PBE run on VNbO4 (#65), +1% uniaxial strain along [010] finished: longest V–X distance (X = first-shell neighbor) = 2.046 angstrom, mean ε_trans = -0.165 %
r2SCAN run on SnO2 (C2221) finished: V/N = 23 Å³ per atom [lab value: SnO2 (P42/mnm): volume = 11.92 Å³/atom (diffraction)]
LDA (VWN) run on potassium antimonide (#194) finished: theoretical band gap Eg = 0.3 eV [lab value: band gap = 1.1 eV (α)]
PET-MAD-S 1.6+D3(BJ) (machine-learned potential) run on trigonal selenium (#154), at 6 GPa finished: V/N = 22 Å³ per atom [lab value: Se (P3221) at ambient pressure: volume = 27.10 Å³/atom (diffraction)]
PET-OMat-S (machine-learned potential) run on GdIn (#221) finished: elastic constant C11 = 45.80 GPa, elastic constant C12 = 55.89 GPa, elastic constant C44 = 43.46 GPa
PBE0@PBE run on ordered Si0.375Ge0.625 (#215), -0.5% biaxial strain in the (001) plane finished: theoretical band gap Eg = 1.4 eV
vdW-DF-cx run on manganese(II) chloride (#12), +2% uniaxial strain along [100], other dimensions held finished: maximum site-projected spin moment = 4.577 μB, strain energy = 1.690 meV atom⁻¹, axial stress under uniaxial loading (tensile positive) = 1.284 GPa
SevenNet-0 (machine-learned potential) run on Rb2Al2SO3 (#166) finished: elastic constant C44 = 19.16 GPa, Poisson's ratio from the Hill-averaged bulk and shear moduli = 0.306, vL (polycrystal) = 5.702 km s⁻¹, S-wave velocity of the polycrystalline material = 3.016 km s⁻¹, θD from the mean sound velocity = 367.1 K